First-principles data

VO2 (I41/amd)
functional: BEEF-vdW
cell volume per atom: 11.1 Å3/atom
observed: VO2 (P21/c): volume = 9.79 Å³/atom (diffraction)

MoTi4 (R-3m)
functional: HSE
cell volume per atom: 16.6 Å3/atom